{"formula": "A15 V3Sb", "sg": "Pm-3n", "measured": "volume = 14.71 Å³/atom (diffraction)", "xc": "rVV10", "average volume per atom [Å^3/atom]": 15.2}
{"formula": "trigonal Mo₂NbN₃", "sg": "P3̄m1", "xc": "AM05", "average volume per atom [Å^3/atom]": 10.1}
{"formula": "trigonal SiGe₃", "sg": "P3m1", "case": "ε_biax = -0.75% in the (0001) plane", "xc": "GFN1-xTB (tight binding)", "average volume per atom [Å^3/atom]": 23.5}
{"formula": "antifluorite Li2Se", "sg": "Fm-3m", "case": "+1.5% biaxial strain in the (110) plane", "measured": "unstrained Li2Se (Fm-3m): volume = 18.05 Å³/atom (diffraction)", "xc": "DFT-PBE", "average volume per atom [Å^3/atom]": 18.5}
{"formula": "hexagonal SnGe", "sg": "P6₃mc", "case": "ε_biax = -1.2% in the (112̄0) plane", "xc": "PET-OMAD-S (machine-learned potential)", "average volume per atom [Å^3/atom]": 28.1}
{"formula": "trigonal Ru₄Ir", "sg": "P3̄m1", "case": "-0.5% [0001] uniaxial strain", "xc": "DFT-PBE", "average volume per atom [Å^3/atom]": 13.9}
{"formula": "trigonal YScAl₂O₆", "sg": "P3̄m1", "case": "ε_biax = +2.4% in the (101̄0) plane", "xc": "DFT (r2SCAN)", "average volume per atom [Å^3/atom]": 11.3}
{"formula": "wurtzite CdTe", "sg": "P6₃mc", "measured": "CdTe (F-43m): volume = 34.01 Å³/atom (diffraction)", "xc": "DFT (r2SCAN)", "average volume per atom [Å^3/atom]": 35.3}
{"formula": "Au", "sg": "Fm-3m", "measured": "volume = 16.88 Å³/atom (293 K, diffraction)", "xc": "rVV10", "average volume per atom [Å^3/atom]": 18.7}
{"formula": "BaAg2Se2", "sg": "P-3m1", "xc": "DFT (r2SCAN)", "average volume per atom [Å^3/atom]": 26.9}
{"formula": "Cd2SeTe", "sg": "R3m", "case": "-1.5% biaxial strain in the (0001) plane", "xc": "r²SCAN+D4", "average volume per atom [Å^3/atom]": 31.1}
{"formula": "rhombohedral Fe₆Au₁₃Al₇", "sg": "R3̄", "xc": "DFT-PBE", "average volume per atom [Å^3/atom]": 16.0}
{"formula": "trigonal Ge₃N₄", "sg": "P31c", "case": "ε_biax = +2% in the (0001) plane", "xc": "DFT-PBEsol", "average volume per atom [Å^3/atom]": 12.8}
{"formula": "trigonal CdHgS₂", "sg": "P3m1", "xc": "PET-OMat-S (machine-learned potential)", "average volume per atom [Å^3/atom]": 26.6}
{"formula": "cubic IrPb", "sg": "Pm3̄m", "measured": "IrPb (P63/mmc): volume = 19.21 Å³/atom (diffraction)", "xc": "PET-OMAD-S (machine-learned potential)", "average volume per atom [Å^3/atom]": 18.8}
{"formula": "tetragonal BaSnO₂", "sg": "P4mm", "xc": "rVV10", "remark": "doubtful", "average volume per atom [Å^3/atom]": 19.0}
{"formula": "cubic ThB₁₂", "sg": "Fm3̄m", "xc": "CHGNet 0.3.0 (machine-learned potential)", "average volume per atom [Å^3/atom]": 8.4}
{"formula": "MgScSe2I", "sg": "P2/m", "xc": "PET-OMat-S+D3(BJ) (machine-learned potential)", "average volume per atom [Å^3/atom]": 26.7}
{"formula": "monoclinic Mg₂Cd₂SeTe₃", "sg": "Cm", "case": "+1.6% [001] uniaxial strain", "xc": "DFT (r2SCAN)", "average volume per atom [Å^3/atom]": 32.8}
{"formula": "tetragonal CaCu₂O₂", "sg": "I4₁/amd", "xc": "DFT-PBE", "average volume per atom [Å^3/atom]": 13.5}
{"formula": "orthorhombic Ta₂Nb₃P₅", "sg": "Immm", "xc": "DFT (r2SCAN)", "average volume per atom [Å^3/atom]": 16.4}
{"formula": "Zn2SSe", "sg": "P3m1", "case": "+2% biaxial strain in the (0001) plane", "xc": "Stillinger-Weber (force field)", "average volume per atom [Å^3/atom]": 21.9}
{"formula": "Mg2SiO4", "sg": "Fd-3m", "case": "-2% biaxial strain in the (001) plane", "measured": "unstrained Mg2SiO4 (Fd-3m): volume = 9.36 Å³/atom (diffraction)", "xc": "rigid-ion Morse (force field)", "average volume per atom [Å^3/atom]": 9.5}
{"formula": "tetragonal CdSn₃O₄", "sg": "P4mm", "xc": "r²SCAN+rVV10", "average volume per atom [Å^3/atom]": 17.2}
{"formula": "GeSi2O6", "sg": "C2", "case": "-1% uniaxial strain along [001]", "xc": "PET-OMat-S (machine-learned potential)", "average volume per atom [Å^3/atom]": 13.6}
{"formula": "SnSi3", "sg": "R3m", "xc": "PET-OMat-S (machine-learned potential)", "average volume per atom [Å^3/atom]": 23.9}
{"formula": "cubic BeTe", "sg": "Fm3̄m", "xc": "GFN1-xTB (tight binding)", "average volume per atom [Å^3/atom]": 17.4}
{"formula": "hexagonal AgAl₄", "sg": "P6̄m2", "case": "ε_biax = +1% in the (112̄0) plane", "xc": "PET-MAD-S 1.6 (machine-learned potential)", "average volume per atom [Å^3/atom]": 16.4}
{"formula": "rock-salt LuS", "sg": "Fm-3m", "measured": "volume = 19.21 Å³/atom (diffraction)", "xc": "PW91", "average volume per atom [Å^3/atom]": 19.6}
{"formula": "tetragonal K₂VNbS₆", "sg": "P4/m", "case": "at 6 GPa", "xc": "DFT-PBE", "average volume per atom [Å^3/atom]": 20.0}
{"formula": "monoclinic Pd₂Ni₂GeSi₃", "sg": "Pm", "xc": "DFT-PBEsol", "average volume per atom [Å^3/atom]": 13.6}
{"formula": "tetragonal GaAlP₂", "sg": "P4̄m2", "xc": "PET-OMat-S+D3(BJ) (machine-learned potential)", "average volume per atom [Å^3/atom]": 20.2}